{"formula": "Zn₂SSe", "sg": "Cm", "case": "(010) surface, d_slab = 3.9 Å", "xc": "GGA-PBEsol", "ionization energy [eV]": 5.92}
{"formula": "SnSi₂", "sg": "I4̄m2", "case": "substitutional indium impurity at the tin site, 1/10 substitution", "xc": "r²SCAN", "lattice parameter a [Å]": 4.098, "c lattice constant [Å]": 17.58, "⟨dNN⟩ (dopant site, 4-fold coordination) [Å]": 2.563, "relative change in volume per atom [%]": -0.031}
{"formula": "FeNiSi4", "sg": "R-3m", "xc": "PET-OMat-S (machine-learned potential)", "second-order elastic constant C44 [GPa]": 40.23, "Poisson's ratio (Voigt–Reuss–Hill average)": 0.363, "longitudinal wave velocity of the polycrystalline aggregate [km s⁻¹]": 6.492, "shear sound speed (polycrystalline) [km s⁻¹]": 3.011, "ΘD (elastic) [K]": 428.7}
{"formula": "PbSnS₂", "sg": "Amm2", "lab value": "PbSnS2 (Pnma): optical gap 1.05 eV", "xc": "GLLB-SC", "calculated Eg [eV]": 1.34}
{"formula": "CdI2-type HfSe₂", "lab value": "band gap 1.1 eV", "xc": "HSE", "calculated Eg [eV]": 0.89}
{"formula": "InGa5Se6", "case": "sheet", "xc": "PBE+D3(BJ)", "remark": "doubtful", "EA [eV]": 3.79}
{"formula": "PtAu₃", "sg": "C2/m", "case": "(010) surface, d_slab = 4.3 Å", "xc": "EAM (force field)", "specific surface energy [J/m²]": 0.72}
{"formula": "MgIn", "sg": "P4/mmm", "case": "(101) surface, 13.1 Å film", "xc": "GGA-PBE", "density of states N(E) averaged over approximately EF ± 0.2 eV [states/eV per atom]": 0.471}
{"formula": "AgP₂BiSe₆", "sg": "R3̄", "lab value": "smallest direct gap 1.67 eV (20 K, micro-thermoreflectance)", "xc": "PBE+D3(BJ)", "calculated Eg (direct) [eV]": 1.262}
{"formula": "PdPtSi₂", "sg": "Pmn2₁", "xc": "r²SCAN", "density of states N(E) averaged over approximately EF ± 0.2 eV [states/eV per atom]": 0.254}
{"formula": "BiSbSe3", "case": "neutral Se vacancy (next to 3 Bi and 3 Sb) in a sheet, 35-atom cell", "xc": "PBE0@PBE", "remark": "doubtful", "EA [eV]": 4.25}
{"formula": "Si₃CGe₂", "sg": "I4̄m2", "case": "(100) surface, d_slab = 7.2 Å", "xc": "GGA-PBE", "WF [eV]": 4.64}
{"formula": "Ga2PAs", "sg": "P3m1", "case": "(11-20) surface, 9.8 Å film", "xc": "GGA-PBEsol", "EA [eV]": 3.93}
{"formula": "Si₂CGe", "sg": "Cm", "case": "(010) surface, d_slab = 3.5 Å", "xc": "GGA-PBEsol", "average nearest-neighbor distance [Å]": 1.938, "vertical distance between the film's topmost and bottommost nuclei [Å]": 3.529, "minimum atomic pair distance r_min [Å]": 1.801}
{"formula": "ceria (CeO₂)", "sg": "Fm3̄m", "lab value": "volume 13.18 Å³/atom (298 K, diffraction)", "xc": "revPBE+D3(BJ)", "average volume per atom [Å³/atom]": 13.5}
{"formula": "GeC₇", "sg": "P4̄3m", "case": "neutral hydrogen in an interstitial position, 64-atom supercell", "xc": "GGA-PBE", "total spin moment ms of the cell [μB]": 1, "max. atomic spin moment ms [μB]": 0.245}
{"formula": "NiSi", "sg": "Pmmn", "case": "(100) surface, d_slab = 7.4 Å", "lab value": "NiSi (Pnma): work function 4.82 eV", "xc": "GGA-PBEsol", "WF [eV]": 4.96}
{"formula": "HfTi₄VN₆", "sg": "P3m1", "xc": "r²SCAN", "density of states N(E) averaged over approximately EF ± 0.4 eV [states/eV per atom]": 0.481}
{"formula": "3R-MoTe₂", "case": "nanosheet, thickness of 2 layers", "lab value": "MoTe2 (P63/mmc): ionisation energy 4.9 eV ((0001) face, photoemission)", "xc": "rSCAN", "remark": "doubtful", "ionization energy [eV]": 5.09}
{"formula": "Zn₃S₂Se", "sg": "Imm2", "case": "(100) surface, d_slab = 5.7 Å", "xc": "GGA-PBEsol", "remark": "doubtful: it includes the strain energy of another functional's geometry", "specific surface energy [J/m²]": 0.61}
{"formula": "PbZnSeTe", "sg": "R3m", "case": "nanosheet, layer number N = 1", "xc": "PBE+D3(BJ)", "remark": "doubtful", "ionization energy [eV]": 5.55}
{"formula": "vacancy-ordered double perovskite Cs₂SnCl₆", "case": "(111) surface, d_slab = 18.6 Å", "xc": "DFT-LDA", "ionization energy [eV]": 6.97}
{"formula": "ZrNCl", "sg": "R-3m", "xc": "DFT-LDA", "electron effective mass m* [m₀]": 0.87}
{"formula": "ZnO", "sg": "F4̄3m", "case": "(110) surface, d_slab = 9.8 Å", "xc": "RPBE", "remark": "doubtful: it includes the strain energy of another functional's geometry", "specific surface energy [J/m²]": 0.73}